Computed values

Ta-Ir-Co compound TaIrCo$_2$ (P4/mmm) | DFT (PBE) | bulk modulus B$_0$ 271 GPa
stannous telluride (SnTe) (P6$_3$/mmc), NiAs-type starting geometry | DFT-LDA | bulk modulus B$_0$ 45 GPa [expt.: SnTe (cubic, Fm-3m): bulk modulus = 43.5 GPa (300 K)]
InGaAlAs$_3$ (indium gallium aluminum arsenide) (P3m1) | DFT-LDA | bulk modulus B$_0$ 68 GPa
Ag-Cu-Al compound Ag$_2$CuAl (P3m1) | MACE-MPA-0 (machine-learned potential) | bulk modulus B$_0$ 90 GPa
LiRuN (lithium ruthenium nitride) (P6$_3$mc) | DFT (PBEsol) | bulk modulus B$_0$ 107 GPa
copper silver sulfide (AgCuS) (Cmcm) | PBEsol+D3 (remark: doubtful: it relaxed to a cell whose proportions differ from the given one's by over 8%) | bulk modulus B$_0$ 67 GPa
metallic silver (Ag) (Fm$\bar{3}$m) | SevenNet-l3i5 (machine-learned potential) | bulk modulus B$_0$ 93 GPa [expt.: bulk modulus = 101 GPa (fcc, 298 K)]
dichlorotrisulfane (S$_3$Cl$_2$) (P2$_1$/c) | SevenNet-l3i5+D3(BJ) (machine-learned potential) | bulk modulus B$_0$ 15 GPa
Cd$_3$S$_2$Se (Imm2) | DFT (PBEsol) | bulk modulus B$_0$ 58 GPa
fluorite-type Ga$_2$Pt, fixed PtAl$_2$ cell | DFT (r2SCAN) | bulk modulus B$_0$ 145 GPa
cubic strontium titanium trioxide | PW91 | bulk modulus B$_0$ 172 GPa [expt.: bulk modulus = 183 GPa (cubic, polycrystal, 293 K)]
cubic perovskite potassium lead tribromide | SevenNet-l3i5 (machine-learned potential) | bulk modulus B$_0$ 19 GPa
CdSc$_2$SnO$_6$ (cadmium scandium tin oxide) (P$\bar{3}$m1) | MACE-MPA-0+D3(BJ) (machine-learned potential) | bulk modulus B$_0$ 91 GPa
ClNZn$_2$ (P3m1) | DFT-LDA | bulk modulus B$_0$ 68 GPa
AlInO$_3$ (aluminum indium oxide) (R32) | SevenNet-0 (machine-learned potential) | bulk modulus B$_0$ 179 GPa
ordered GaP$_{0.8}$As$_{0.2}$ (R3m) | PET-MAD-S 1.6+D3(BJ) (machine-learned potential) | bulk modulus B$_0$ 78 GPa
Y2ScGaN4 (I4/mmm) | SevenNet-l3i5 (machine-learned potential) | bulk modulus B$_0$ 171 GPa
Mn$_2$NiO$_3$ (manganese nickel oxide) (P$\bar{3}$m1) | PET-OMat-S (machine-learned potential) | bulk modulus B$_0$ 155 GPa
Al$_3$AsP$_2$ (P3m1) | GFN1-xTB (tight binding) | bulk modulus B$_0$ 69 GPa
ZrSiC2 (P63mc) | MACE-MPA-0 (machine-learned potential) | bulk modulus B$_0$ 147 GPa
osbornite (titanium(III) nitride) | DFT-LDA | bulk modulus B$_0$ 321 GPa [expt.: bulk modulus = 282 GPa (powder, radial X-ray diffraction in a diamond-anvil cell at 54.7 degrees)]
tungsten triselenide (WSe$_3$) (P6/mmm) | DFT (r2SCAN) | bulk modulus B$_0$ 63 GPa
simple cubic elemental bismuth | optB88-vdW | bulk modulus B$_0$ 43 GPa [expt.: Bi (I, R-3m): bulk modulus = 31.5 GPa]
Mn-Fe-Co compound MnFe$_2$Co (R$\bar{3}$m) | MACE-MPA-0 (machine-learned potential) | bulk modulus B$_0$ 136 GPa
face-centered cubic elemental ruthenium | DFT (PBE) | bulk modulus B$_0$ 306 GPa [expt.: Ru (hexagonal, P63/mmc): bulk modulus = 321 GPa]
Cu2MgSiO4 (P-3m1) | SevenNet-l3i5 (machine-learned potential) | bulk modulus B$_0$ 165 GPa
AsCa$_3$Cl$_3$ (Pm$\bar{3}$m) | DFT (r2SCAN) | bulk modulus B$_0$ 42 GPa
rubidium fluoride (RbF) (F$\bar{4}$3m) | DFT (PBEsol) | bulk modulus B$_0$ 20 GPa [expt.: RbF (rocksalt, Fm-3m): bulk modulus = 26.3 GPa (298 K, isothermal, from compiled compressibilities)]
RbLiTa$_2$O$_6$ (rubidium lithium tantalum oxide) (Fm$\bar{3}$m) | MACE-MPA-0+D3(BJ) (machine-learned potential) | bulk modulus B$_0$ 190 GPa
fcc palladium | DFT (PBEsol) | bulk modulus B$_0$ 205 GPa [expt.: bulk modulus = 189 GPa (fcc, 293 K, adiabatic)]
Ba3HfPb2O9 (P4/mmm) | MACE-MPA-0 (machine-learned potential) | bulk modulus B$_0$ 118 GPa
carborundum (SiC) (P3m1) | SevenNet-0 (machine-learned potential) | bulk modulus B$_0$ 206 GPa [expt.: SiC (phase not stated): bulk modulus = 221 GPa]